DFT results

crystal & symmetry & case & experiment & functional & theoretical min. direct gap [eV] \\
\hline
SnSrNa2O4 & P-6m2, #187 & -0.8% [0001] uniaxial strain & - & GW (G0W0 from PBE) & 2.605 \\
ordered KSn0.5Ge0.5Cl3 & Pm, #6 & biaxial ε∥ = +1.5%, (100) plane & - & HSE06@PBE & 3.912 \\
SnCdSiGeO7 & P1, #1 & - & - & HSE06@PBE & 4.363 \\
GeS & - & ultrathin sheet, +1.5% uniaxial strain along the shortest lattice vector, other dimensions fixed & - & WC & 1.973 \\
ordered Hf0.25Zr0.75O2 & I-42m, #121 & at p = 6 GPa & - & HSE06@PBE & 6.150 \\
Ba2ZrHfO6 & P4/mmm & - & - & DFT (PBEsol) & 3.475 \\
ZrGe4SiN8 & R3m, #160 & - & - & HSE06@PBE & 3.053 \\
SnPtS4 & P2/m & -2% biaxial strain in the (001) plane & - & GW (G0W0 from PBE) & 1.691 \\
AlRbO2 & Pna21, #33 & biaxial ε∥ = -2%, (001) plane & - & DFT (PBE) & 3.850 \\
ordered Mg0.5Zn0.5F2 & Cmmm, #65 & +0.8% [010] uniaxial strain & - & HSE06@PBE & 7.763 \\
GaIn2PSb2 & I-4m2, #119 & uniaxial [001] strain of +2%, laterally clamped & - & PBE0 & 0.860 \\
ordered LiTa0.5Nb0.5O3 & Pmm2, #25 & - & - & r2SCAN meta-GGA & 3.045 \\
ScGaAl2O6 & R3 & - & - & GW (G0W0 from PBEsol) & 6.254 \\
ordered Ge0.5Si0.5O2 & Fmmm, #69 & at p = 4 GPa & - & DFT (PBE) & 4.440 \\
K2TaNbO6 & P4/mmm & - & - & HSE06@PBE & 3.821 \\
tetragonal rutile SnO2 & - & uniaxial [100] strain of +1.5%, laterally clamped & SnO2 (P42/mnm): band gap 3.6 eV (n-type) & DFT (PBE) & 0.923 \\
CdS & P63mc & +1% biaxial strain in the (10-10) plane & unstrained CdS (cubic, F-43m): band gap 2.5 eV (298 K) & DFT (PBEsol) & 0.956 \\
Ga2AlN3 & P63mc & -1% biaxial strain in the (10-10) plane & Ga2AlN3 (alloy, P63mc): band gap 4.09 eV (film, photoluminescence peak) & DFT (PBEsol) & 2.551 \\
Zn2SSe & P-4m2 & -1.5% uniaxial strain along [100], other dimensions held & - & GLLB-SC & 2.876 \\
MoSSe & P-6m2 & +6.75% shear strain between [11-20] and [1-100] & - & HSE06@PBE & 1.461 \\
Ti3GeO8 & Cmmm, #65 & biaxial ε∥ = +2.4%, (010) plane & - & GW (G0W0 from PBE) & 2.574 \\
ordered Mg0.25Cd0.5Zn0.25S & P3m1, #156 & - & - & HSE06@PBE & 2.636 \\
cubic SrZrO3 & Pm-3m & at 5 GPa, started as Pm-3m & - & DFT-LDA & 3.502 \\
Mo2S3Te & Pmn21 & - & - & r2SCAN+rVV10 & 0.629 \\
ZnO & P42/mnm, #136 & -1% [001] uniaxial strain & unstrained ZnO (adamantine, P63mc): band gap 3.3 eV (300 K) & r2SCAN meta-GGA & 1.115 \\
Cd2Zn3SeTe4 & R3m & at 1 GPa & - & B3LYP & 1.679 \\
ordered W0.75Mo0.25O3 & Pmm2, #25 & biaxial ε∥ = -1.6%, (001) plane & - & HSE06@PBE & 1.978 \\
chalcopyrite GaAgSe2 & - & biaxial ε∥ = -3.6%, (001) plane & unstrained GaAgSe2 (chalcopyrite, I-42d): band gap 1.8 eV (298 K) & PW91 & 0.354 \\
SnTiPbBaO6 & F-43m, #216 & +2.4% [001] uniaxial strain & - & GW (G0W0 from PBE) & 3.876 \\
B4SbAs3 & P-43m, #215 & - & - & PBEsol+D3(BJ)+SOC & 0.971 \\
Bi2Te3 & R-3m, #166 & - & smallest direct gap 0.18 eV & HSEsol & 0.558 \\
GaBPSb & P3m1, #156 & biaxial ε∥ = +1.6%, (10-10) plane & - & GW (G0W0 from PBE) & 1.453 \\